compound  space group  case  measured  functional  remark  result
cubic CdThF6  Fm-3m  on the lattice of CaThF6  -  r2SCAN meta-GGA  -  static dielectric constant 5
monoclinic ScSbF6  C2/m  -  -  r2SCAN meta-GGA  -  average high-frequency dielectric constant 2.513; long-wavelength index of refraction (isotropic average) 1.585
Cd2Zr2Zn  I4/mmm  -  -  N12  -  E_form -0.2 eV per atom
Rb2LiInF6  Fm-3m  -  -  B1WC  -  calculated smallest valence-to-conduction band gap at the same k-point 7.510 eV
trigonal RbK2Cl3  P-3m1  -  -  evGW@r2SCAN  -  calculated bandgap energy 8.9 eV
cubic RhCoAl2  Fm-3m  -  -  DFT (PBEsol)  -  C44 128.3 GPa; Poisson's ratio (Voigt–Reuss–Hill average) 0.286; longitudinal sound speed in the polycrystalline material 6.793 km s⁻¹; vt (polycrystal) 3.719 km s⁻¹; θD from elastic constants 535.4 K
tetragonal CsK2AgO2  I4/mmm  -  -  PET-OMat-S (machine-learned potential)  without LO-TO splitting  highest Γ-point phonon frequency 490 1/cm
A15 Ta3Au  Pm-3n  -0.5% uniaxial strain along [001]  unstrained Ta3Au (A15, Pm-3n): band gap 0 eV (a metal, no gap)  HSE12s  -  calculated bandgap energy 0.0 eV
K2FBr  R-3m  -  -  DFT (PBEsol)  without LO-TO splitting  highest Γ-point phonon frequency 174 1/cm
orthorhombic BaZnGa  Imm2  -  -  r2SCAN meta-GGA  -  room-temperature resistivity 108 μΩ-cm
orthorhombic VPd2  Immm  -1.6% uniaxial strain along [001]  -  r2SCAN meta-GGA  -  density of states N(E) averaged over approximately EF ± 0.2 eV 0.808 states/eV per atom; average electron speed at the Fermi level 4.182 10⁵ m/s; E(ε) − E(0) 2.165 meV/atom; uniaxial normal stress (compression negative) -3.160 GPa
triclinic Ga2AsPSe6Te2  P1  -  -  vdW-DF-cx  -  calculated smallest valence-to-conduction band gap at the same k-point 0.739 eV
orthorhombic MgAg2SiS4  Pmn2_1  -  -  PET-OMAD-S (machine-learned potential)  -  E_form -0.7 eV per atom
orthorhombic Pb2IrRhN2  Pmmm  -  -  DFT (PBEsol)  -  average volume per atom 18 Å3/atom
trigonal BaLaIr  P3m1  -  -  LDA+SOC  doubtful: it includes the strain energy of another functional's geometry  E_form -0.3 eV per atom
cubic Ti2MoNi  Fm-3m  -  -  r2SCAN meta-GGA  -  average volume per atom 14 Å3/atom
tetragonal CoFe8  I4/mmm  -  -  DFT (PBEsol)  -  C33 481.3 GPa; C44 271.3 GPa; Poisson's ratio (Voigt–Reuss–Hill average) 0.241; longitudinal sound speed in the polycrystalline material 7.844 km s⁻¹; vt (polycrystal) 4.579 km s⁻¹; θD from elastic constants 705.0 K
rhombohedral ordered Mg0.5Hg0.5S0.75Se0.25  R3m  -  -  SOGGA  -  E_form -0.7 eV per atom
trigonal MnNiPdSe6  P312  -  -  r2SCAN meta-GGA  not the ground state  density of states N(E) averaged over approximately EF ± 0.2 eV 0.325 states/eV per atom; spin polarisation in the vicinity of the Fermi level 22.50 %; largest local spin magnetic moment μ_spin 3.291 Bohr magnetons
rhombohedral KBiSSe  R3m  -  -  r2SCAN meta-GGA  -  static dielectric constant 43
hexagonal TaNiP  P-6m2  on the lattice of HfNiP  -  r2SCAN meta-GGA  -  (ρλ)_ab 67.10 10⁻¹⁶ Ω m²; bulk resistivity × MFP, c direction 55.09 10⁻¹⁶ Ω m²
NiAs-type platinum monobismuthide  P6_3/mmc  -  volume 22.13 Å³/atom (diffraction)  DFT-LDA  -  average volume per atom 22 Å3/atom
Ag3Al2GaSe6  C2  -  -  SevenNet-0 (machine-learned potential)  -  modulus of rigidity (Hill average) 14.35 GPa; E_Hill 39.14 GPa; highest Γ-point phonon frequency of the simulation cell 335.4 1/cm; mixing energy relative to AgAlSe2 and AgGaSe2 in the P-4m2 structure 1.513 meV/atom; Poisson's ratio (Voigt–Reuss–Hill average) 0.364; longitudinal sound speed in the polycrystalline material 3.662 km s⁻¹
tetragonal ordered Si0.1Ge0.9  I-4m2  -0.8% uniaxial strain along [110]  -  HSE06 hybrid DFT  -  calculated smallest valence-to-conduction band gap at the same k-point 0.975 eV; E(ε) − E(0) 0.480 meV/atom; uniaxial normal stress (compression negative) -0.853 GPa
rhombohedral TaBS  R-3m  -  -  vdW-DF2  doubtful: it includes the strain energy of another functional's geometry  E_form -0.9 eV per atom
Ca3AuAl3Ge2  P-62m  -  -  PET-OMat-S (machine-learned potential)  -  C44 59.45 GPa; Poisson's ratio (Voigt–Reuss–Hill average) 0.182; longitudinal sound speed in the polycrystalline material 5.194 km s⁻¹; vt (polycrystal) 3.240 km s⁻¹; θD from elastic constants 384.7 K
hexagonal niobium monoarsenide  P-6m2  -  NbAs (I41md): band gap 0 eV (a metal, no gap)  HSE12  -  calculated bandgap energy 0.0 eV
monoclinic TaW2CN2  Cm  -  -  DFT (PBEsol)  -  room-temperature resistivity 19 μΩ-cm
trigonal CuY2S3  P-3m1  -  -  SevenNet-l3i5 (machine-learned potential)  -  E_form -1.5 eV per atom
CrTiAs2  P-3m1  on the lattice of CrHfAs2  -  HSE06 hybrid DFT  -  net spin moment 0.0 μ_B/atom
trigonal ordered K1.5Na0.5Mo0.5W0.5O4  P3m1  +1% uniaxial strain along [11-20]  -  DFT (PBEsol)  -  average volume per atom 17 Å3/atom
monoclinic Ga3AlSbN3  Pm  -  -  DFT (PBEsol)  without LO-TO splitting  highest Γ-point phonon frequency 774 1/cm